According to r2SCAN, T′-Eu$_2$CuO$_4$ has a formation energy per atom of -2.48 eV/atom.

At the r2SCAN level, zirconium tritelluride (ZrTe$_3$) in Cmcm shows a root mean square Fermi velocity of 8.33 10⁵ m/s and an in-plane ⟨ω$_p$⟩ (r2SCAN) of 5.63 eV.

According to r²SCAN, from the optical spectrum, BaTh2C6 in C2/m has a conduction-electron plasma energy of 4.29 eV.

At the r2SCAN level, CaSO4·2H2O in C2/c shows a volume of 10.2 A^3/atom. Experimentally, CaSO4·2H2O (C2/c) has a volume of 10.18 Å³/atom (4 K, diffraction).